Simulation summary

## ordered K0.4Li0.6I [C2/m, #12], [001]–[010] shear strain: +3.6%
DFT-HSE06 results
calculated band gap: 4.90 eV

## CaLi2I4 [Cmmm, #65]
r2SCAN+D3(BJ) results
calculated band gap: 4.22 eV

## BeGeAs2 [I-42d, #122]
DFT-HSE06 results
calculated band gap: 1.33 eV

## SrNa2SbF [P4/mmm, #123], at the lattice parameters of Na2SrBiF
GW (G0W0@PBEsol) results
calculated band gap: 1.67 eV

## hexagonal ZnTe [P6_3mc, #186], uniaxially strained by +3% along [0001]
WC results
calculated band gap: 0.97 eV
measured: ZnTe (P63mc): band gap 2.3 eV (nanostructure, micro-photoluminescence of single nanowires at room temperature)

## AgPt4La [F-43m, #216]
DFT-HSE06 results
calculated band gap: 0.00 eV

## TaO [Fm-3m, #225]
M06-SX results
calculated band gap: 0.00 eV

## V3Ni [Pm-3n]
r2SCAN+rVV10 results
calculated band gap: 0.00 eV
measured: band gap 0 eV (A15, a metal, no gap)

## SnCdPb2S4 [Pmm2, #25]
WC results
calculated band gap: 0.00 eV

## MgBi2O6 [P42/mnm], +1% biaxial strain in the (001) plane
CAM-B3LYP results
calculated band gap: 3.98 eV
measured: unstrained MgBi2O6 (P42/mnm): optical gap 1.61 eV (diffuse reflectance)

## Cl [I4/m, #87]
HISS results
calculated band gap: 5.00 eV

## AuPd2V [P4/mmm, #123], uniaxially strained by +0.75% along [100]
HISS+SOC results
calculated band gap: 0.00 eV

## Hf3Se2Te4 [P-3m1, #164]
HSE03 results
calculated band gap: 0.00 eV

## Y2SiS [P4/mmm, #123], at the lattice parameters of Y2SiSe
r2SCAN+SOC results
calculated band gap: 0.00 eV

## ordered In0.5Ga0.5BAs2 [Amm2, #38], at the lattice parameters of InGaB2P4
vdW-DF-C09 results
calculated band gap: 0.00 eV

## InPt2Mg [I4/mmm, #139]
HISS+SOC results
calculated band gap: 0.00 eV

## epsilon-InAu3, uniaxially strained by -1% along [001]
DFT-r2SCAN results
calculated band gap: 0.00 eV

## coesite (SiO2), (010)-plane biaxial strain: -1%
B3LYP results
calculated band gap: 8.15 eV
measured: unstrained SiO2 (amorphous, fused silica): band gap 9.0 eV (298 K)

## B20 MnSi, (001)-plane biaxial strain: +1.5%
v2-sregTM results
calculated band gap: 0.00 eV
measured: unstrained MnSi (P213): band gap 0 eV (a metal, no gap)

## YAgHfS4 [Imma]
GW (G0W0@r2SCAN) results
calculated band gap: 1.76 eV

## AlAgSe2 [P3m1, #156]
B3PW91 results
calculated band gap: 2.08 eV
measured: AlAgSe2 (chalcopyrite, I-42d): band gap 2.55 eV

## AlSBr [Pmn21], on the lattice of GaSBr
HSE06+D3 results
calculated band gap: 3.82 eV

## WZrTa2C3 [R3m, #160]
SCAN results
calculated band gap: 0.00 eV

## InAsO4 [I4_1/a, #88]
mBJ results
calculated band gap: 3.85 eV

## Ba4Se2STe [Pmmm]
DFT-HSE06 results
calculated band gap: 2.51 eV

## cubic ZrN, [001]–[110] shear strain: +6.75%
DFT-r2SCAN results
calculated band gap: 0.00 eV
measured: unstrained ZrN (Fm-3m): band gap 0 eV (a metal, no gap)

## Al2PSb [Pmc21], +2.4% uniaxial strain along [001], other dimensions held
HISS results
calculated band gap: 1.75 eV

## InZnScLu [I4/mmm, #139]
DFT-HSE06 results
calculated band gap: 0.00 eV

## PSI [P3m1, #156]
r2SCAN0 results
calculated band gap: 2.47 eV

## HfMgF6 [R-3, #148]
DFT (LDA) results
calculated band gap: 7.29 eV

## ordered Mg0.5Zn0.5O [P-3m1, #164]
DFT-HSE06 results
calculated band gap: 3.73 eV
measured: Mg0.5Zn0.5O (alloy, P63mc): band gap 4.5 eV (film)

## Al2GaNiAu2Ti3 [Amm2, #38]
mBEEF results
calculated band gap: 0.00 eV